| Crystal | Symmetry | Case | Functional | Remark | Result | experimental value |
|---|---|---|---|---|---|---|
| Ta4Cr3WN8 | P-6m2 | - | PBEsol | - | density 12.57 g/cm³; mean distance to the nearest neighbour 2.119 Å; lattice constant a 5.709 Å; lattice constant c 5.503 Å; mean distance from W to its 6 nearest neighbours 2.113 Å; mean distance from Cr to its 6 nearest neighbours 2.108 Å | - |
| NbMo2ReS8 | Pm | sheet, 1 layer | rev-vdW-DF2 | doubtful: it includes the strain energy of another functional's geometry | formation energy -1.0 eV per atom | - |
| InGa3Se3S | P3m1 | Sb_Se defect (site 3 of 3), 1-in-12 replacement | PBE+D3(BJ) | doubtful: the moment doesn't fit the electron count, so bands are partly filled on this k-mesh | net spin moment of the cell 0.556 μB; largest spin moment on one atom 0.059 μB | - |
| TaWMo2S8 | Pmm2 | - | LDA | - | density of states within about 0.4 eV of the Fermi level 0.281 states/eV per atom | - |
| rhombohedral BiI3 | - | two-dimensional crystal, 2 layers thick | HSE06 | - | ionization energy 7.0 eV | BiI3 (R-3): ionisation energy 6 eV (film, ultraviolet photoelectron spectroscopy) |
| α-GaN(10-10) surface | - | 8.4-Å-thick slab | PBE+D3(BJ) | - | theoretical band gap 1.5 eV | bulk GaN (hexagonal, P63mc): band gap 3.44 eV (298 K) |
| AuCoAs2(11-20) surface | P-3m1 | 5.8-Å-thick slab | r2SCAN | - | work function 5.0 eV | - |
| GaAl5Sb4As2 | Pm | - | LAK | doubtful: it includes the strain energy of another functional's geometry | formation energy -0.3 eV per atom | - |
| InSbSeTe2 | R3m | two-dimensional crystal, layer number N = 1 | HSE03 | doubtful | electron affinity 4.7 eV | - |
| monoclinic Ag2Te(001) surface | - | 3.8-Å-thick slab | HSE06 | - | theoretical smallest direct gap 0.484 eV | - |
| WSiGe | P3_212 | - | HSE06 | - | theoretical band gap 0.4 eV | - |
| Sb4S3Te3 | Cm | two-dimensional crystal, 2 layers thick | PBE+D3(BJ) | doubtful | electron affinity 5.3 eV | - |